| Compound | Space group | Case | Method | Result | observed |
|---|---|---|---|---|---|
| TiAlNb5Ru7 | Amm2 | +3% uniaxial strain along [010] | DFT (PBE) | lattice parameter a 3.070 angstrom; b-axis lattice constant 4.552 angstrom; unit-cell edge length c 31.29 angstrom; D<sub>calc</sub> 9.467 g cm⁻³; mean nearest-neighbour distance 2.660 angstrom; minimum distance from Nb to its nearest neighbors 2.624 angstrom | - |
| WMoSe4 | P-3m1 | -1.5% biaxial strain in the (0001) plane | rev-vdW-DF2 | lattice parameter a 3.253 angstrom; unit-cell edge length c 26.30 angstrom; D<sub>calc</sub> 8.208 g cm⁻³; mean nearest-neighbour distance 2.534 angstrom; minimum distance from Se to its nearest neighbors 2.530 angstrom; longest center-to-vertex distance in the Se coordination polyhedron 2.537 angstrom | - |
| VNa<sub>2</sub>Cs<sub>2</sub>O<sub>4</sub> | C2/m | - | PBE+U | lattice parameter a 12.03 angstrom; b-axis lattice constant 5.991 angstrom; unit-cell edge length c 9.678 angstrom; lattice angle β of the conventional cell 104.6 degrees | - |
| orthorhombic barium indium oxide | - | - | DFT (PBEsol) | lattice parameter a 16.53 angstrom; b-axis lattice constant 6.141 angstrom; unit-cell edge length c 5.959 angstrom; D<sub>calc</sub> 6.417 g cm⁻³; mean nearest-neighbour distance 2.210 angstrom; minimum distance from In to its nearest neighbors 2.044 angstrom | a = 16.754, b = 6.105, c = 5.973 Å (diffraction, on the paper's own axes) |